DFT results

Formula  Space group  Functional  Remark  Result  experimental value
ScInVCl$_{6}$  P-31c, trigonal  r2SCAN+U+rVV10  -  quadrupole coupling size (In) 44.8 MHz; highest NQR line (In) 7.47 MHz; field gradient Vzz (V) 0.031 ×10²¹ V/m²; field gradient's asymmetry (V) 0.00; quadrupole coupling size (V) 0.039 MHz; highest NQR line (V) 0.008 MHz  -
Ba$_{2}$Mg$_{3}$F$_{10}$  C2/m, monoclinic  DFT-r2SCAN  -  distance to the next valence band 0.00 eV  -
RbMgAsO$_{4}$·6H$_{2}$O  Pmn2$_{1}$, orthorhombic  r2SCAN+rVV10 shifted to the HSE06 gap  -  refractive index at long wavelengths 1.52; electronic permittivity 2.32; refractive index at 589 nm 1.53; birefringence at long wavelengths 0.004; birefringence at 589 nm 0.005; Abbe number 69  -
FeAsTe  P21  r2SCAN shifted to the HSE06 gap  -  refractive index at long wavelengths 4.35; electronic permittivity 18.9; refractive index at 589 nm 5.02; birefringence at long wavelengths 0.125; birefringence at 589 nm 0.334; onset of direct absorption at 1 per μm 1.46 eV  -
TlSrMnI$_{5}$  C2/c, monoclinic  r2SCAN+U+rVV10  -  nearest neighbours (Mn–I) 2.71 Å; nearest neighbours (Sr–I) 3.15 Å; nearest neighbours (Tl–I) 3.41 Å  -
Ti$_{4}$In$_{5}$Al$_{2}$  P2/m, monoclinic  DFT-r2SCAN  -  shear modulus 60.9 GPa; Young's modulus 149 GPa; Poisson ratio 0.23; density 6.47 g/cm³; hydrostatic bulk modulus 90.1 GPa; universal anisotropy index 0.32  -
La2ZnMoO6  P-1  r2SCAN+U  -  elastic constant (C24) -23.7 GPa; elastic constant (C25) -5.3 GPa; elastic constant (C26) -6.1 GPa; elastic constant (C34) -30.3 GPa; elastic constant (C35) -11.8 GPa; elastic constant (C36) 1.1 GPa  -
GdSiI  P-3m1  r2SCAN+rVV10  -  mean Bader basin volume (Gd) 18.2 Å³; mean Bader basin volume (Si) 21.0 Å³; mean Bader basin volume (I) 44.0 Å³  -
Zr4C2S  R-3m  DFT-r2SCAN  -  interband ε2 (3 eV) 11; interband ε2 (5 eV) 9.5  -
Pd$_{6}$PtGe$_{2}$  R-3m, rhombohedral  DFT-r2SCAN  elastically unstable  density 11.7 g/cm³  -
V$_{4}$WIr$_{5}$  P4/mmm, tetragonal  DFT-r2SCAN  -  mean Bader basin volume (V) 9.1 Å³; mean Bader basin volume (W) 13.0 Å³; mean Bader basin volume (Ir) 18.0 Å³  -
Ca$_{2}$SnO$_{4}$  Imma, orthorhombic  DFT-r2SCAN  -  gap slope with pressure 32.1 meV/GPa; theoretical gap slope with log volume -3.66 eV; theoretical least direct gap slope with log volume -3.90 eV; hydrostatic bulk modulus 114 GPa  Ca2SnO4 (orthorhombic Pb2PtO4-type, Pbam): bulk modulus = 125 GPa (300 K, high-pressure synchrotron powder XRD)
La$_{5}$AgTe$_{4}$  Immm, orthorhombic  r2SCAN+rVV10  -  electrons per atom (filled shells, Te 5s) 1.6; band centre from the Fermi level (filled shells, Te 5s) -12.08 eV; electrons per atom (filled shells, Te 5p) 4.3; band centre from the Fermi level (filled shells, Te 5p) -3.82 eV  -
Sc$_{3}$NbO  Pm-3m, cubic  DFT-r2SCAN  -  field gradient Vzz (Sc) -1.95 ×10²¹ V/m²; field gradient's asymmetry (Sc) 0.00; quadrupole coupling size (Sc) 10.4 MHz; highest NQR line (Sc) 2.22 MHz; field gradient Vzz (Nb) 0.00 ×10²¹ V/m²; field gradient Vzz (O) 0.00 ×10²¹ V/m²  -
Mg$_{2}$PtSi$_{2}$  P4/mbm, tetragonal  DFT-r2SCAN  -  density 5.96 g/cm³  -
Rh$_{6}$Zn$_{5}$In  Immm, orthorhombic  DFT-r2SCAN  -  permittivity at 633 nm (ε1) 0.34; permittivity at 633 nm (ε2) 14  -
ZrNiAl-type LaPtSn  -  DFT-r2SCAN  -  bulk modulus 101 GPa  -
ZnMnGe$_{2}$O$_{6}$  C2/c, monoclinic  r2SCAN+U  -  shear modulus 39.4 GPa; Young's modulus 102 GPa; Poisson ratio 0.29; density 4.87 g/cm³; hydrostatic bulk modulus 71.3 GPa; universal anisotropy index 1.5  -
MgNb3Ir4  P4/mmm  DFT-r2SCAN  -  nearest neighbours (Nb–Ir) 2.71 Å; nearest neighbours (Mg–Ir) 2.74 Å  -
Sc$_{2}$Zr$_{4}$In$_{3}$  C2/m, monoclinic  DFT-r2SCAN  -  states at the Fermi level per eV per atom of its element (Sc 3d) 0.80; states at the Fermi level per eV per atom of its element (Zr 4d) 0.89; states at the Fermi level per eV per atom of its element (In 5s) 0.022; states at the Fermi level per eV per atom of its element (In 5p) 0.22  -
HgNpS$_{2}$  P-3m1, trigonal  r2SCAN+rVV10 shifted to the HSE06 gap  -  refractive index at long wavelengths 2.90; electronic permittivity 8.40; refractive index at 589 nm 2.94; birefringence at long wavelengths 0.256; birefringence at 589 nm 1.182; onset of direct absorption at 1 per μm 1.31 eV  -
Tl$_{2}$MgO$_{4}$  Imma, orthorhombic  DFT-r2SCAN  -  volume 13.7 Å³/atom  -
CsTlRe$_{2}$O$_{8}$  P-3m1, trigonal  r2SCAN+rVV10  -  energy of formation -1.79 eV/atom  -
Cs6AlSb3  P21/m  r2SCAN+rVV10  -  elastic constant (C46) -0.8 GPa  -